DFT results

At the HSE level, K2Li4AsSb (space group Pmm2) shows an enthalpy of formation of -0.66 eV per atom.
At the HSE03 level, Ta4Nb (space group R-3m) shows a V/N of 18.1 Å3/atom.
At the r2SCAN+rVV10 level, Al2PSbO8 (space group Cmmm) shows an enthalpy of formation of -2.53 eV per atom.
At the PET-OMat-S (machine-learned potential) level, MgCdZn2Te4 (space group P-4m2) (remark: without LO-TO splitting) shows a maximum zone-center phonon frequency (no LO-TO splitting) of 273 cm⁻¹.
According to r²SCAN, Zr2MgAl (space group Pmmm) has an electrical resistivity at 300 K of 36.1 μΩ·cm.
According to r²SCAN, CdIn4Bi4S (space group R3m) has an enthalpy of formation of -0.17 eV per atom.
According to GGA-PBEsol, YRh2B2C (space group Fmmm) has a calculated band gap E_g of 0.00 eV.
According to r²SCAN, NbVW (space group P3m1) has a mean density of states in a window of roughly ±0.2 eV centred on E_F of 1.107 states/eV per atom, a mean Fermi velocity ⟨v_F⟩ of 3.867 10⁵ m/s, a polarization-averaged intraband plasma energy of 6.654 eV, an ab-plane unscreened plasma frequency of 6.623 eV, an intraband plasma energy for polarisation parallel to the c axis of 6.715 eV and a product of resistivity and electron mean free path, averaged over directions of 5.909 10⁻¹⁶ Ω m².
At the HSE level, high-temperature hexagonal BaAl2O4 (+1.5% uniaxial strain along [1-100], other dimensions held) shows a mean nearest-neighbour distance of 1.913 angstrom, a shortest Ba nearest-neighbour distance of 2.902 angstrom and a longest Ba bond length in the first coordination shell of 3.055 angstrom.
According to GGA-PBEsol, Cs3AgO2 (space group Ibam) has a calculated minimum vertical band gap of 1.557 eV.
At the PET-OMAD-S (machine-learned potential) level, KNaCdSnS4 (space group I-4) shows a V/N of 26.4 Å3/atom.
According to LDA, orthorhombic SiS2 (remark: doubtful: it relaxed to a cell whose proportions differ from the given one's by over 8%; without LO-TO splitting) has a maximum zone-center phonon frequency (no LO-TO splitting) of 622 cm⁻¹. Measurements on it find a highest zone-centre phonon of 630 cm⁻¹ (bulk chain structure of edge-sharing tetrahedra, Raman).